Calculated properties

B2 RuAl in Pm-3m, +1.5% biaxial strain in the (110) plane, other dimensions held; HSE06 (remark: without LO-TO splitting); highest zone-center phonon frequency: 308 cm⁻¹
LaPtAsO6 in P312; MACE-MPA-0 (machine-learned potential) (remark: without LO-TO splitting); highest zone-center phonon frequency: 649 cm⁻¹
monoclinic titanium tritelluride (TiTe3) in P21/m, at p = 8 GPa; LDA (remark: without LO-TO splitting); highest zone-center phonon frequency: 286 cm⁻¹
hexagonal Mo2NbSe2Te4 in P-6m2; r2SCAN+rVV10 (remark: without LO-TO splitting); highest zone-center phonon frequency: 291 cm⁻¹
tetragonal Bi2Na2O2SSe in P4mm, +0.75% [001] uniaxial strain; r2SCAN (remark: without LO-TO splitting); highest zone-center phonon frequency: 449 cm⁻¹
hexagonal AlCuLa in P-62m; SevenNet-0 (machine-learned potential) (remark: without LO-TO splitting); highest zone-center phonon frequency: 274 cm⁻¹
monoclinic Ca2PbSe3SrTe in Pm; r2SCAN (remark: without LO-TO splitting); highest zone-center phonon frequency: 220 cm⁻¹
monoclinic AsSb3Se4Te2 in Pm; r2SCAN+D3(BJ) (remark: without LO-TO splitting); highest zone-center phonon frequency: 222 cm⁻¹
tetragonal GaNbPd6 in P4/mmm; MACE-MPA-0 (machine-learned potential) (remark: without LO-TO splitting); highest zone-center phonon frequency: 207 cm⁻¹
rhombohedral Ge4N8SiZr in R3m; PBEsol (remark: without LO-TO splitting); highest zone-center phonon frequency: 875 cm⁻¹
C54 TiGe2 in Fddd; LDA (remark: without LO-TO splitting); highest zone-center phonon frequency: 323 cm⁻¹
Na2SrGeBr6 in R3, on the lattice of Na2SrSnBr6; PBEsol (remark: without LO-TO splitting); highest zone-center phonon frequency: 158 cm⁻¹
cubic BaCaGe2O6 in Fm-3m, using the BaSrGe2O6 cell parameters; r2SCAN (remark: without LO-TO splitting); highest zone-center phonon frequency: 745 cm⁻¹
delafossite AgAlO2 in R-3m, +2.4% biaxial strain in the (10-10) plane, other dimensions held; r2SCAN (remark: without LO-TO splitting); highest zone-center phonon frequency: 661 cm⁻¹ [observed: unstrained AgAlO2 (3-layer polytype, R-3m): highest zone-centre phonon 711 cm⁻¹ (powder, Raman)]
trigonal InLaLi2O4 in P-3m1; PBEsol (remark: without LO-TO splitting); highest zone-center phonon frequency: 868 cm⁻¹
Mg2Cd3HgTe6 in P3m1; PET-OMat-S (machine-learned potential) (remark: without LO-TO splitting); highest zone-center phonon frequency: 257 cm⁻¹
tetragonal NbPd3V2 in P4/mmm; PBEsol (remark: without LO-TO splitting); highest zone-center phonon frequency: 276 cm⁻¹
tetragonal Au3Pd in I4/mmm; HSE06 (remark: without LO-TO splitting); highest zone-center phonon frequency: 164 cm⁻¹
cubic CoMnTe in F-43m; PBEsol (remark: without LO-TO splitting); highest zone-center phonon frequency: 253 cm⁻¹
trigonal CGe12Si3 in P3m1; PET-OMAD-S (machine-learned potential) (remark: without LO-TO splitting); highest zone-center phonon frequency: 613 cm⁻¹
trigonal Cd4Hg4S7Se in P3m1; Stillinger-Weber (force field) (remark: without LO-TO splitting); highest zone-center phonon frequency: 367 cm⁻¹
Ag2ZnSnS4 in I-4, at 2 GPa; r2SCAN (remark: without LO-TO splitting); highest zone-center phonon frequency: 353 cm⁻¹
orthorhombic Ca2CuS3 in Immm; HSE12 (remark: without LO-TO splitting); highest zone-center phonon frequency: 379 cm⁻¹
SiC in P42/mnm; PET-OMAD-S+D3(BJ) (machine-learned potential) (remark: without LO-TO splitting); highest zone-center phonon frequency: 918 cm⁻¹ [observed: SiC (3-layer polytype, F-43m): highest zone-centre phonon 795 cm⁻¹ (Raman)]
cubic AlCoIrTi in F-43m; SevenNet-l3i5 (machine-learned potential) (remark: without LO-TO splitting); highest zone-center phonon frequency: 252 cm⁻¹
tetragonal PtRuSc2 in P4/mmm, (100)-plane biaxial strain: +3%; HSE06 (remark: without LO-TO splitting); highest zone-center phonon frequency: 318 cm⁻¹
cubic magnesium methanide (Mg2C) in Fm-3m; vdW-DF-cx (remark: without LO-TO splitting); highest zone-center phonon frequency: 399 cm⁻¹
trigonal zinc monosulfide (ZnS) in P3m1, (10-10)-plane biaxial strain: -0.5%; PBEsol (remark: without LO-TO splitting); highest zone-center phonon frequency: 341 cm⁻¹ [observed: unstrained ZnS (F-43m): highest zone-centre phonon 278 cm⁻¹ (at 16 K, by Raman scattering)]
tetragonal BaGa2MgZn in I-4m2, under uniaxial strain of +2% in the [110] direction, other dimensions fixed; PBEsol (remark: without LO-TO splitting); highest zone-center phonon frequency: 229 cm⁻¹
orthorhombic Cu2RbS4V in Ama2, shear strain of +2.25% between the [100] and [010] directions; PBEsol (remark: without LO-TO splitting); highest zone-center phonon frequency: 484 cm⁻¹
tetragonal CaPd2Zr in P4/mmm; PBEsol (remark: without LO-TO splitting); highest zone-center phonon frequency: 209 cm⁻¹
monoclinic AlAs3NSb3 in Cm; PBEsol (remark: without LO-TO splitting); highest zone-center phonon frequency: 663 cm⁻¹